How well do first-principles methods describe Ba3Sn2P4 (P21/c)?

Volume: calculated: r²SCAN 31.36 Å³/atom; r2SCAN+rVV10 30.83 Å³/atom | measured: 30.63 Å³/atom (diffraction)